Crystal, Symmetry, System, Functional, Remark, Calculated band gap [eV], lab value
Ga2Al4AsBi5, "P3m1, No. 156", -, GAM, -, 0.00, -
C12H4I4Se2S4, "P-1, No. 2", under 2 GPa pressure, BEEF-vdW, -, 0.00, -
YScAu2Cd2, P4/mmm, +3% biaxial strain in the (110) plane, DFT-HSE06, -, 0.00, -
Cu2HgSnTe4, I-42m, +1.5% biaxial strain in the (100) plane, DFT-HSE06, -, 0.26, -
LaYO2Te, I4mm, -0.8% biaxial strain in the (001) plane, DFT-HSE06, -, 2.25, -
h-BN, P63/mmc, -, DFT-HSE06, -, 4.78, "band gap 6.0 eV (hexagonal, direct)"
vacancy-ordered double perovskite PtRb2Cl6, "Fm-3m, No. 225", "(001) biaxial strain, ε = +1%", MS-PBEl, -, 2.21, -
Al2Ni9Si, "P4/mmm, No. 123", under 6 GPa pressure, DFT-PBEsol, -, 0.00, -
rutile TaO2, "P42/mnm, No. 136", +0.75% uniaxial deformation along [100], DFT-r2SCAN, -, 0.00, "TaO2 (P42/mnm): band gap 0.3 eV (film, spectroscopic ellipsometry)"
Mo2Sc2BC2, "P1, No. 1", -, vdW-DF-cx, -, 0.00, -
Ga3AgFe2, "P4/mmm, No. 123", (100)-layered antiferromagnetic order, EV93, -, 0.00, -
As2STe2, R-3m, -, LDA (VWN), -, 0.49, -
RhSrO6Br, "P312, No. 149", cell parameters taken from SrRhO6I, DFT-HSE06, doubtful: two programs disagree under PBEsol, 2.41, -
ZnMg2PbSe4, "Pm, No. 6", cell parameters taken from PbCd2ZnSe4, DFT-HSE06, -, 1.88, -
CoPd2NiSi4, Pm, -, DFT-HSE06, -, 0.00, -
Al4PtCo2Ir, "R-3m, No. 166", -, DFT-HSE06, -, 0.00, -
Ba8Sn3GeP8, P1, -0.8% biaxial strain in the (001) plane, DFT-PBEsol, -, 0.44, -
CrSCl, "Pmmn, No. 59", -, r2SCAN+rVV10, -, 0.93, -
FeRh3Al2, P4/mmm, -1.6% biaxial strain in the (001) plane, DFT (LDA), -, 0.00, -
kyanite (Al2SiO5), -, "(100) biaxial strain, ε = -2.4%", DFT-HSE06, -, 8.04, "unstrained Al2SiO5 (kyanite, P-1): band gap 9.4 eV (300 K, normal-incidence specular reflectance)"
Te, "P41, No. 76", -, GW (G0W0@r2SCAN), -, 0.59, Te (P3221): band gap 0.33 eV
SnSiN2, Ima2, -, DFT-HSE06, -, 1.19, -
MnS, "P42/mnm, No. 136", under 5 GPa pressure, DFT-HSE06, -, 2.63, -
TiSe2, "P63mc, No. 186", "(0001) biaxial strain, ε = -3%", PBEsol+DMFT, -, 0.00, unstrained TiSe2 (P-3m1): band gap 0.07 eV